crystal & symmetry & case & theory & result & measured \\
\hline
K2LaNpO6 & I4/m & - & r2SCAN & ΔE$_{f}$ -2.83 eV per atom & - \\
KNbF$_{6}$ (potassium hexafluoroniobate(V)) & P-31c, #163 & compare: structure & LDA & V$_{0}$ (LDA) 20.08 Å³/atom; E$_{f}$ (LDA) -3.325 eV per atom & KNbF6 (P-4c2): volume 16.85 Å³/atom (diffraction) \\
Tc$_{4}$Al$_{11}$ & C2/m, #12 & - & r2SCAN & maximum atomic magnetic moment μ$_{max}$ 0.64 μB; saturation magnetization 0.00 T; abs((N_↑ − N_↓)/(N_↑ + N_↓)) at E$_{F}$ 0.0 %; ferromagnetic stabilization energy relative to the lowest competing magnetic order -9 meV per magnetic atom & - \\
eta-carbide W$_{3}$Fe$_{3}$C & - & - & r2SCAN & maximum atomic magnetic moment μ$_{max}$ 2.71 μB; saturation magnetization 1.02 T; abs((N_↑ − N_↓)/(N_↑ + N_↓)) at E$_{F}$ 6 % & - \\